First-principles data

In the lab, InS (orthorhombic, Pnnm) shows a band gap of 2.11 eV (single crystal, 10 K, optical absorption). We ran r2SCAN+D4 on indium(II) sulfide (P6<sub>3</sub>/mmc, No. 194) and found that its theoretical band gap is 1.23 eV.
As measured, MoSSe (P3m1) has an optical gap of 1.78 eV (film, 1 layer, 0 K, photoluminescence of the neutral exciton). When a two-dimensional (2D) nanosheet of MoSSe (Pnma, No. 62) (1-layer) is calculated with HSE06@PBE, the theoretical band gap is 2.06 eV.